First-principles data

We ran HSE06 on a neutral S interstitial in Pb2SSe (space group R-3m) (28-atom cell) and found that its calculated widest DOS gap near the Fermi level E<sub>F</sub> is 0.811 eV and its calculated electronic gap between occupied and empty levels is 0.811 eV. Experiment gives undoped PbS0.5Se0.5 (alloy, Fm-3m) a band gap of 0.33 eV (300 K).
When SiSn (space group Pmm2) is calculated with HSE06, the calculated widest DOS gap near the Fermi level E<sub>F</sub> is 0.367 eV and the calculated electronic gap between occupied and empty levels is 0.367 eV.
When B substituting for C in Cs2PdC2 (space group P-3m1) (1 in 12) is calculated with LDA (remark: doubtful), the calculated widest DOS gap near the Fermi level E<sub>F</sub> is 1.217 eV.
When neutral Nb<sub>Li</sub> (site 2 of 2) in NbTaLi<sub>2</sub>S<sub>6</sub> (space group R3) (supercell size: 30 atoms) is calculated with HSEsol (remark: doubtful), the calculated widest DOS gap near the Fermi level E<sub>F</sub> is 0.413 eV, the total magnetic moment per cell is 0.500 μ_B and the largest local spin magnetic moment μ<sub>spin</sub> is 0.437 μ_B.
When a sheet of Tl2O is calculated with r²SCANh+D4, the calculated widest DOS gap near the Fermi level E<sub>F</sub> is 1.757 eV and the calculated electronic gap between occupied and empty levels is 1.757 eV.
We ran HSE06@PBE on ilmenite NbLiO<sub>3</sub> and found that its calculated widest DOS gap near the Fermi level E<sub>F</sub> is 5.909 eV and its calculated electronic gap between occupied and empty levels is 5.909 eV. In the lab, NbLiO3 (trigonal, R3c) shows a band gap of 4.0 eV.
When neutral Va<sub>Te</sub> (site 2 of 2) in CdBe<sub>3</sub>S<sub>2</sub>Te<sub>2</sub> (space group R3m) (supercell size: 32 atoms) is calculated with r²SCAN+D3(BJ), the calculated widest DOS gap near the Fermi level E<sub>F</sub> is 0.514 eV and the calculated electronic gap between occupied and empty levels is 0.514 eV.
We ran r²SCAN+rVV10 on CrCuS<sub>2</sub> (space group R3m) and found that its calculated widest DOS gap near the Fermi level E<sub>F</sub> is 0.505 eV and its calculated electronic gap between occupied and empty levels is 0.505 eV. In experiments on CrCuS2 (R3m), the band gap is 0.83 eV (nanostructure, UV-vis-NIR absorption).
We ran LDA on neutral Sn<sub>Ge</sub> in SnGeO<sub>2</sub> (space group P4/nmm) (supercell size: 32 atoms) and found that its calculated widest DOS gap near the Fermi level E<sub>F</sub> is 0.652 eV and its calculated electronic gap between occupied and empty levels is 0.652 eV.
When neutral Hf<sub>Zr</sub> in ZrHfO<sub>4</sub> (space group P2<sub>1</sub>/m) (supercell size: 24 atoms) is calculated with PBE0@PBE, the calculated widest DOS gap near the Fermi level E<sub>F</sub> is 7.049 eV and the calculated electronic gap between occupied and empty levels is 7.049 eV.
We ran vdW-DF-C09 on GaScY<sub>2</sub>N<sub>4</sub> (space group R-3m) and found that its calculated widest DOS gap near the Fermi level E<sub>F</sub> is 0.520 eV and its calculated electronic gap between occupied and empty levels is 0.520 eV.
We ran PBE0 on a neutral S-on-Se antisite (site 1 of 5) in In8Se5S3 (space group Pm) (32-atom cell) and found that its calculated widest DOS gap near the Fermi level E<sub>F</sub> is 1.895 eV and its calculated electronic gap between occupied and empty levels is 1.895 eV.
We ran r²SCAN on a neutral Zn interstitial in MgZnSn2O6 (space group R3) (40-atom cell) and found that its calculated widest DOS gap near the Fermi level E<sub>F</sub> is 1.661 eV and its calculated electronic gap between occupied and empty levels is 0.992 eV.
When a neutral Li vacancy in Li2O (space group Fm-3m) (48-atom cell) is calculated with PBEsol+D3(BJ), the calculated widest DOS gap near the Fermi level E<sub>F</sub> is 5.165 eV and the calculated electronic gap between occupied and empty levels is 0.000 eV. When undoped Li2O (Fm-3m) is measured, the band gap is 8.0 eV.
We ran r²SCAN+D3(BJ) on ThCN (space group C2/m) and found that its calculated widest DOS gap near the Fermi level E<sub>F</sub> is 1.487 eV and its calculated electronic gap between occupied and empty levels is 1.487 eV.
When ZnCdMg<sub>4</sub>As<sub>4</sub> (space group P1) is calculated with revPBE, the calculated widest DOS gap near the Fermi level E<sub>F</sub> is 0.601 eV and the calculated electronic gap between occupied and empty levels is 0.601 eV.
When N<sub>C</sub> (site 2 of 2) in 4H-SiC (substitution level 1/16) is calculated with HSE06, the calculated widest DOS gap near the Fermi level E<sub>F</sub> is 2.241 eV and the calculated electronic gap between occupied and empty levels is 0.000 eV. As measured, undoped SiC (4H, P63mc) has a band gap of 3.2 eV (indirect).
We ran HSE06 on neutral Va<sub>Se</sub> (site 2 of 3) in a sheet of Sb<sub>4</sub>SSe<sub>5</sub> (supercell size: 20 atoms) and found that its calculated widest DOS gap near the Fermi level E<sub>F</sub> is 0.571 eV and its calculated electronic gap between occupied and empty levels is 0.571 eV.
We ran PBE on neutral Va<sub>Ga</sub> in ScGaN<sub>2</sub> (space group P-4m2) (supercell size: 32 atoms) and found that its calculated widest DOS gap near the Fermi level E<sub>F</sub> is 1.733 eV and its calculated electronic gap between occupied and empty levels is 0.291 eV.
We ran HSE06@PBE on neutral O<sub>i</sub> in Ge<sub>3</sub>Si<sub>3</sub>N<sub>8</sub> (space group P-6) (supercell size: 28 atoms) and found that its calculated widest DOS gap near the Fermi level E<sub>F</sub> is 4.666 eV and its calculated electronic gap between occupied and empty levels is 4.666 eV.
When N<sub>O</sub> in alpha-quartz GeO<sub>2</sub> (space group P3<sub>2</sub>21) (16.7% N-doped) is calculated with r²SCAN+D3(BJ) (remark: doubtful), the calculated widest DOS gap near the Fermi level E<sub>F</sub> is 1.737 eV. Measurements on undoped GeO2 (hexagonal, quartz type, P3121) find a band gap of 6.6 eV.
When a neutral Hg-on-Zn antisite (site 1 of 3) in MgHgZn3S5 (space group Cm) (30-atom cell) is calculated with optB88-vdW, the calculated widest DOS gap near the Fermi level E<sub>F</sub> is 0.883 eV and the calculated electronic gap between occupied and empty levels is 0.883 eV.
We ran HSE06@PBE on As<sub>P</sub> in Cd<sub>2</sub>BaP<sub>2</sub> (space group P-3m1) (substitution level 1/12) and found that its calculated widest DOS gap near the Fermi level E<sub>F</sub> is 1.452 eV and its calculated electronic gap between occupied and empty levels is 1.452 eV. Experiment gives undoped Cd2BaP2 (P-3m1) a band gap of 1.46 eV (powder, photoluminescence).
We ran PBEsol on neutral Va<sub>Ge</sub> in β-Ge<sub>3</sub>N<sub>4</sub> (supercell size: 28 atoms) and found that its calculated widest DOS gap near the Fermi level E<sub>F</sub> is 1.202 eV and its calculated electronic gap between occupied and empty levels is 0.000 eV.